r²SCAN predicts that SrCaSF2 (P4/mmm) (2 + 2 superlattice) has a cell volume per atom of 17.9 Å^3/atom.

rVV10 gives monoclinic HfS₃ (P2₁/m) (+3% uniaxial strain along [010]) (remark: without LO-TO splitting) an ω_max(Γ) of 493 cm-1. When unstrained HfS3 (monoclinic P2_1/m, P21/m) is measured, the highest zone-centre phonon is 524 cm⁻¹ (single crystal, 300 K, Raman).